CoHf4(AsO4)6 (R-3) was studied in r2SCAN+U, where its calculated VBM–CBM gap equals 3.79 eV.
Within r2SCAN+rVV10, Hg₃O₁₄Ta₃TiTl (R3̄m) is found to have a calculated VBM–CBM gap of 0.37 eV.
Within HSE06, palmierite-type strontium orthovanadate is found to have a calculated direct band gap of 5.47 eV and a calculated band gap with SOC of 5.29 eV. In experiments on it, the optical gap is 3.75 eV (powder, diffuse reflectance edge) and the band gap is 3.75 eV (powder, UV-vis diffuse reflectance).
Within r2SCAN+U, the (101̄4) surface plane of CaMnO₂ (R3̄m) is found to have a surface energy per unit area of 0.74 J m-2.
Within r2SCAN, O₉Sn₂Ti₄ (C2) is found to have a shear modulus G of 26 GPa and an elastic modulus (E) of 64 GPa.
Within r2SCAN+U, O₇Rh₂Th₂ (Fd3̄m) is found to have a shear modulus G of 86 GPa and an elastic modulus (E) of 228 GPa.
Within r2SCAN+rVV10, Ba₆Bi₃O (Cmc2₁) is found to have a formation energy per atom of -1.40 eV per atom.
Within r2SCAN, Ni2Pt3 (R-3m) is found to have a formation energy per atom of -0.05 eV per atom.
Within r2SCAN+U, GdLiMg₂Mo₆O₁₆ (P3m1) is found to have a formation energy per atom of -2.31 eV per atom.
CsMnSe₂ (C2/c) was studied in r2SCAN+rVV10, where its shear modulus G equals 7 GPa and its elastic modulus (E) equals 19 GPa.
The (0 0 1) surface plane of AgInS₂Se₂Zr (Imma) was studied in r2SCAN, where its surface energy per unit area equals 0.38 J m-2.
Within r2SCAN+U+rVV10, Co₂MoO₇Te (R3) is found to have an exfoliation energy per unit area of 34.0 meV/Å².
Within r2SCAN, Cs₆Ga₄PtS₁₀ (C2/m) is found to have a volume of 33.0 Å^3/atom.
The (0001) surface of Zr3W2N6 (R-3m) was studied in r2SCAN, where its work function φ equals 6.86 eV.
Within r2SCAN, AlNTa₃ (Cmcm) is found to have a shear modulus G of 106 GPa and an elastic modulus (E) of 275 GPa.
CaK₃Mn₄O₁₆SrY₃ (P2₁/m) was studied in r2SCAN, with faces that a learned potential relaxed and DFT didn't, where its 5 nm particle formation energy from slabs optimized with a machine learning potential rather than DFT equals -2.603 eV per atom.
Within HSE06, CdZn2Sn3N6 (Pna21) is found to have a calculated direct band gap of 1.18 eV and a calculated band gap with SOC of 1.18 eV.
Within r2SCAN+rVV10, S₆Sc₅Se₂ (P4₃32) is found to have a shear modulus G of 27 GPa and an elastic modulus (E) of 71 GPa.
Within r2SCAN, InN₆Re₃ (P6₃22) is found to have a density of 10.66 g/cm³, a formation energy ΔE_cp relative to the most competing phases of -89 meV per atom and a cohesive energy of 5.48 eV per atom.
RbTlIn2Te4 (P4/mcc) was studied in r2SCAN+rVV10, where its shear modulus G equals 15 GPa and its elastic modulus (E) equals 36 GPa.
BaPtO3 (P63/mmc) was studied in r2SCAN, where its volume equals 14.1 Å^3/atom.
O₄SiV₂ (Fd3̄m) was studied in HSE06, where its calculated direct band gap equals 3.08 eV.
The (4 0 1) surface plane of Ag₂Ca₅Sn₄ (Pbam) was studied in r2SCAN, where its surface energy per unit area equals 0.64 J m-2.
Ca₉O₉Re (P4/nmm) was studied in PBEsol, where its K_0 equals 123 GPa.
Within r2SCAN, the (10-13) surface of Ni2IrGa3 (P-3m1) (no spin) is found to have a work function φ of 4.75 eV.
Within HSE06, AlSSi₂ (P3̄m1) is found to have a net spin moment of 0.00 μB per atom.
YSc2 (P6/mmm) was studied in r2SCAN, where its formation energy per atom equals 0.09 eV per atom.
Within r2SCAN, Hf₁₅O₃₂Os (P1) is found to have a shear modulus G of 104 GPa and an elastic modulus (E) of 269 GPa.
Within r2SCAN+U, the (1 1 1̄) surface plane of Hf₂O₆Ti (P2₁/c) is found to have a surface energy per unit area of 1.31 J m-2.
BaY2Hf4S12 (C2/m) was studied in r2SCAN+rVV10, where its shear modulus G equals 24 GPa and its elastic modulus (E) equals 59 GPa.
Within r2SCAN+rVV10, Be₂CdS₃ (Cmc2₁) is found to have a volume of 17.2 Å^3/atom.
Ag₃O₄Sb (P4₁22) was studied in r2SCAN, harmonic, where its lowest optical phonon frequency ω_opt(Γ) in r2SCAN (< 0 if imaginary) equals -24 cm⁻¹, its highest q = 0 phonon frequency from the analytic part of the r2SCAN dynamical matrix equals 632 cm⁻¹, its lowest wavenumber of the cell-doubling phonons calculated with r2SCAN (negative if imaginary) equals -18 cm⁻¹, its largest imaginary phonon frequency (r2SCAN, given as negative, 0 if none) equals -24 cm⁻¹ and its max. phonon freq. (r2SCAN) equals 635 cm⁻¹.